Task: estimate the GGA-PBEsol result for Cr2VAs2I2 (C2/m) (+0.8% uniaxial strain along [001]).
Answer: net moment 1.27 μB per atom

Q: What does PBE+U give for MnZnFe4O8 (F-43m)?
A: The net moment is 1.07 μB per atom.
In experiments on Mn0.5Zn0.5Fe2O4 (alloy, spinel, Fd-3m), the saturation moment per atom is 1 μB.

Task: estimate the GGA-PBEsol result for Cu2ZnSiO4 (P-3m1, #164).
Answer: net moment 0.03 μB per atom

Q: What does r2SCAN meta-GGA give for BaCo2Si2O8 (P1, #1)?
A: The net moment is 0.61 μB per atom.

Task: estimate the GGA-PBEsol result for Cr2SeTe (Amm2) (-0.75% biaxial strain in the (100) plane).
Answer: net moment 0.00 μB per atom

Task: estimate the GGA-PBEsol result for strontium iron vanadium oxide (Sr2FeVO6) (P4/mmm, #123).
Answer: net moment 0.31 μB per atom

Q: What does DFT-LDA give for Fe4CoNi (Pm)?
A: The net moment is 2.01 μB per atom.

Task: estimate the DFT-LDA result for AlCoPtNi intermetallic (Pmmm, #47) (+1% uniaxial strain along [001]).
Answer: net moment 0.40 μB per atom

Task: estimate the GGA-PBE result for Fe3Ni2 intermetallic (P4/mmm, #123) (+1.5% biaxial strain in the (100) plane).
Answer: net moment 1.82 μB per atom
In the lab, unstrained Fe0.6Ni0.4 (alloy, Fm-3m) shows a saturation moment per atom of 1.673 μB (5 K, SQUID magnetometry).

Task: estimate the optB88-vdW result for L12 Ni3Al (+2.4% uniaxial strain along [001]).
Answer: net moment 0.16 μB per atom
In experiments on unstrained Ni3Al (Pm-3m), the saturation moment per atom is 0.0563 μB (magnetization measurement).

Q: What does GGA-PBEsol give for HfVSe4 (Cmmm)?
A: The net moment is 0.18 μB per atom.

Q: What does RPBE give for MgCoTi2O6 (R3) (+2.4% uniaxial strain along [1-100])?
A: The net moment is 0.30 μB per atom.

Q: What does GGA-PBEsol give for Co2Pt3Ni (C2/m)?
A: The net moment is 0.87 μB per atom.

Q: What does optB86b-vdW give for NaTiNBr (R3m, #160) (+3% biaxial strain in the (0001) plane) (remark: doubtful: the smearing may have much effect on the result)?
A: The net moment is 0.25 μB per atom.

Task: estimate the GGA-PBE result for IrCo2 intermetallic (C2/c, #15) (-2.25% biaxial strain in the (001) plane) (remark: doubtful).
Answer: net moment 1.02 μB per atom

Q: What does revTPSS give for manganese selenide (Mn2Se3) (R-3, #148)?
A: The net moment is 0.00 μB per atom.

Task: estimate the DFT-LDA result for Ni2Cu3Al intermetallic (Pm, #6) (-1.2% biaxial strain in the (001) plane).
Answer: net moment 0.10 μB per atom

Task: estimate the GGA-PBE result for copper tin oxide (CuSnO3) (C2/m, #12).
Answer: net moment 0.20 μB per atom

Q: What does PBE+U give for LiSrCrF6 (P-31c)?
A: The net moment is 0.33 μB per atom.

Task: estimate the GGA-PBE result for CaLaNi2O6 (Fm-3m).
Answer: net moment 0.08 μB per atom

Task: estimate the SCAN result for vanadium platinum nickel silicide (V2PtNiSi2) (R3m, #160).
Answer: net moment 0.33 μB per atom

Q: What does HSE06 hybrid DFT give for BaMn2Sb2 (I4/mmm)?
A: The net moment is 0.00 μB per atom.

Q: What does r2SCAN meta-GGA give for cubic LaCoO3 (Pm-3m, #221) (remark: doubtful)?
A: The net moment is 0.29 μB per atom.
Measurements on LaCoO3 (perovskite, pseudocubic) find a saturation moment per atom of 0.7 μB (10 K, per Co, at 25 kOe in plane; epitaxial film, tensile-strained on SrTiO3/Si(100), SQUID magnetometry).

Task: estimate the GGA-PBE result for lanthanum iron aluminum oxide (La3FeAl2O9) (P-3m1, #164) (remark: doubtful).
Answer: net moment 0.33 μB per atom